DFT results

## SnBrI [Pnma]
rVV10 results
V/N: 34.7 A^3/atom

## C₁₀H₆F₆N₂O₂ [P1̄], at 2 GPa
r²SCAN+D4 results
V/N: 8.9 A^3/atom
measured: C10H6F6N2O2 (P-1) at ambient pressure: volume 10.64 Å³/atom (294 K, diffraction)

## AlSeCl [Pmmn]
HSE06+D3 results
V/N: 22.0 A^3/atom

## C₄H₅N₃O₅ [P1̄], (001) plane strained biaxially by +0.75%
rVV10 results
V/N: 9.5 A^3/atom
measured: unstrained C4H5N3O5 (P-1): volume 9.84 Å³/atom (170 K, diffraction)

## mitrofanovite Pt₃Te₄ [R3̄m], at 0.5 GPa
DFT (PBEsol) results
V/N: 23.0 A^3/atom
measured: Pt3Te4 (R-3m) at ambient pressure: volume 23.21 Å³/atom (diffraction)

## Hf₂PtSe₃Te₃ [Cm], +0.8% axial strain in the [100] direction
rev-vdW-DF2 results
V/N: 26.4 A^3/atom

## Ni2Pd4Cu3Sn3 [P3m1], at 2 GPa
PET-MAD-S 1.6 (machine-learned potential) results
V/N: 14.5 A^3/atom

## Ti4CN3 [Cmmm], -1.6% uniaxial strain along [010]
DFT (PBEsol) results
V/N: 9.4 A^3/atom

## 36H-silicon carbide [P3m1], (0001) plane strained biaxially by +0.5%
Vashishta (force field) results
V/N: 10.4 A^3/atom
measured: unstrained SiC (P3m1): volume 10.33 Å³/atom (diffraction)

## La₃LuBiSb₃ [Amm2], (001) plane strained biaxially by -0.75%
PET-OMAD-S (machine-learned potential) results
remark: doubtful: it relaxed to a cell whose proportions differ from the given one's by over 8%
V/N: 32.6 A^3/atom

## PtIn₂GeO₆ [R3], +3.6% axial strain in the [0001] direction
DFT (PBEsol) results
V/N: 12.0 A^3/atom

## CaPb₂O₅ [P1̄]
r2SCAN meta-GGA results
V/N: 14.8 A^3/atom